Simulation summary

## HfZrS4 (No. 12), 2D sheet, 2 layers
r2SCAN+D3(BJ) results
cleavage energy E_cl: 0.34 J/m²

## AgAlCl4 (No. 12), 2D sheet, 4 layers
LDA results
electron affinity (EA): 3.98 eV

## WMoS2Se2 (No. 164), Ta(W) defect, 1 in 6
PBE+D3(BJ) results
calculated largest gap near E_F: 0.471 eV
calculated highest occupied to lowest unoccupied eigenvalue gap: 0.000 eV
lab value: WMoS2Se2 (alloy, P63/mmc): optical gap = 1.74 eV (nanostructure, UV-Vis absorbance)

## CoFe (No. 65), (0 1 0) face, 16.1 Å film
PBE results
net magnetic moment μ: 2.25 μB per atom